Computed values

According to PBE, Hf2SnSiO8 [I-4m2] (+2% biaxial strain in the (100) plane) has a volume of 12 Å³ per atom.

At the PBE level, Co3PtGeSi3 [R3] shows a volume of 12 Å³ per atom.

According to PBE, 4H-SiC [P63mc, No. 186] (initial structure: P63mc, variant 1) has a volume of 10 Å³ per atom. When SiC (24-layer polytype, R3m) is measured, the volume is 10.37 Å³/atom (diffraction).

According to SevenNet-0 (machine-learned potential), HfGeSi2O8 [I-4m2, No. 119] (-1% (110) biaxial strain) has a volume of 10 Å³ per atom.

At the SCAN level, Ge2Si [C2/m] (+0.5% biaxial strain in the (001) plane) shows a volume of 22 Å³ per atom.

At the SevenNet-0 (machine-learned potential) level, Zn5CdMg2O8 [R3m, No. 160] shows a volume of 13 Å³ per atom.

At the GFN1-xTB (tight binding) level, Sn4Ge3C [P-43m] (-1.2% uniaxial strain along [111]) (remark: doubtful: the cells may differ in a second way, such as a distortion that only some of them made, so their differences needn't come from the stated change) shows a volume of 23 Å³ per atom.

According to PET-OMAD-S (machine-learned potential), BiNaS2 [R-3m, No. 166] (-0.5% (0001) biaxial strain) has a volume of 23 Å³ per atom.

According to PET-OMAD-S (machine-learned potential), IrPtGeSi [Pm] (+3% biaxial strain in the (001) plane) has a volume of 16 Å³ per atom.

At the PBE level, tetragonal PbTiO3 [P4mm] (remark: doubtful: it relaxed to a cell whose proportions differ from the given one's by over 8%) shows a volume of 14 Å³ per atom. In experiments on it, the volume is 12.67 Å³/atom (158 K, diffraction).

At the PBEsol level, zinc-blende WN shows a volume of 12 Å³ per atom. In experiments on WN (P-6m2), the volume is 10.23 Å³/atom (diffraction).

At the PBEsol level, NbFeBa2O6 [P4/mmm, No. 123] (7.5 GPa) (remark: doubtful) shows a volume of 12 Å³ per atom.

According to PET-MAD-S 1.6 (machine-learned potential), B3Al2P3As2 [Imm2, No. 44] has a volume of 16 Å³ per atom.

According to rigid-ion Morse (force field), TiSc2SiO7 [Cm, No. 8] has a volume of 12 Å³ per atom.

According to PET-OMAD-S (machine-learned potential), AlInPAs [Pmm2, No. 25] (uniaxially strained by +0.5% along [001]) has a volume of 24 Å³ per atom.

According to r2SCAN, GaAlP2 [Pmc21] has a volume of 20 Å³ per atom.